formula & space group & observed & functional & volume per atom [Å³ per atom] \\
\hline
Ba2AcN2 & P-3m1 & - & r2SCAN+rVV10 & 28.8 \\
CsCuO2 & Cmcm & volume = 21.59 Å³/atom (diffraction) & HSE06 & 22.1 \\
BaThF6 & Pm-3 & - & r2SCAN & 12.9 \\
Nb3SeBr7 & P3m1 & - & r2SCAN+D4 & 26.3 \\
Al5AsO9 & P-3 & - & r2SCAN+rVV10 & 9.8 \\
Pt2MgLiSb2 & I-42d & - & r2SCAN & 20.1 \\
V2URaN6 & P4/mmm & - & r2SCAN & 14.0 \\
Sn2Rb3F7 & Fmm2 & - & r2SCAN & 22.5 \\